## Ba2InSbSe5 (Cmc21), on the r2SCAN+rVV10 structure
evGW0 results
theoretical bandgap: 1.85 eV
expt.: optical gap = 1.92 eV (at an unstated temperature)

## tetraindium triselenide (In4Se3) (Pnnm)
r²SCAN+rVV10 results
theoretical bandgap: 0.41 eV
expt.: band gap = 0.65 eV (approximate)